Experimentally, C3H7NO2 (P-1) has a volume of 9.91 Å³/atom (diffraction). C3H7NO2 [P-1, No. 2] was studied in rVV10, where its volume per atom equals 8.9 Å³ per atom.
ScPt6Ag [P4/mmm, No. 123] ((001) biaxial strain, ε = -0.8%) was studied in DFT-r2SCAN, where its volume per atom equals 15.6 Å³ per atom.
Within MACE-MPA-0 (machine-learned potential), BiIrF6 [R-3, No. 148] is found to have a volume per atom of 16.2 Å³ per atom.
Nb3Ir3Ge2Si [P-62m] was studied in PET-OMat-S (machine-learned potential), where its volume per atom equals 15.6 Å³ per atom.
ZrNbCu2Sn4 [Cm, No. 8] (at a pressure of 4 GPa) was studied in DFT-r2SCAN, where its volume per atom equals 18.7 Å³ per atom.
Within SevenNet-l3i5 (machine-learned potential), InAl4PSb4 [I-4, No. 82] is found to have a volume per atom of 29.2 Å³ per atom.
Within rev-vdW-DF2, As2Ga2S3Te3 [R3m, No. 160] ((0001) biaxial strain, ε = -1%) is found to have a volume per atom of 23.1 Å³ per atom.
Within DFT-r2SCAN, VMoP2 [P6_3/mmc, No. 194] is found to have a volume per atom of 13.8 Å³ per atom.
Within PET-OMat-S (machine-learned potential), Mg4La4CdAg3In4 [P-43m, No. 215] is found to have a volume per atom of 25.5 Å³ per atom.
AuGaClBr3 [P1, No. 1] was studied in PET-OMAD-S (machine-learned potential), where its volume per atom equals 34.2 Å³ per atom.
Au5AgSb [P4/mmm, No. 123] ((100) biaxial strain, ε = -4.5%) was studied in DFT-PBEsol, where its volume per atom equals 18.6 Å³ per atom.
Hf2CAs [P63/mmc] (-2% biaxial strain in the (0001) plane) was studied in DFT-HSE06, where its volume per atom equals 15.4 Å³ per atom.
Within DFT-r2SCAN, TiZr2C2 [Immm, No. 71] is found to have a volume per atom of 14.4 Å³ per atom.
Within DFT-HSE06, tetragonal scheelite lutetium niobate is found to have a volume per atom of 12.0 Å³ per atom.
Within SevenNet-l3i5 (machine-learned potential), Y2MnPd4As3 [P-4m2, No. 115] is found to have a volume per atom of 18.8 Å³ per atom.
BaSrCo4P8 [P4/mmm, No. 123] (at a pressure of 6 GPa) was studied in MACE-MPA-0 (machine-learned potential), where its volume per atom equals 16.2 Å³ per atom.
YIrAl6 [P4/mmm, No. 123] was studied in DFT-PBEsol, where its volume per atom equals 18.6 Å³ per atom.
SbGaO3 [R3m, No. 160] was studied in DFT-r2SCAN, where its volume per atom equals 12.7 Å³ per atom.
Within PET-OMat-S (machine-learned potential), Ag2In2GaSn3 [C222, No. 21] ((100) biaxial strain, ε = -1%) (remark: doubtful: it relaxed to a cell whose proportions differ from the given one's by over 8%) is found to have a volume per atom of 23.9 Å³ per atom.
Within OFR2, L11 PtCu [R-3m, No. 166] is found to have a volume per atom of 13.5 Å³ per atom.
Within DFT-PBEsol, HfZrTi2Ni2Ru2 [P-4m2] is found to have a volume per atom of 15.0 Å³ per atom.
Within MACE-MPA-0 (machine-learned potential), BaTa2Se2S4 [Cm, No. 8] (at a pressure of 1 GPa) is found to have a volume per atom of 27.6 Å³ per atom.
Within AM05, W3Au [Pm-3n, No. 223] is found to have a volume per atom of 15.8 Å³ per atom.
Cd2SnSiAs4 [C2, No. 5] was studied in PET-OMAD-S (machine-learned potential), where its volume per atom equals 25.8 Å³ per atom.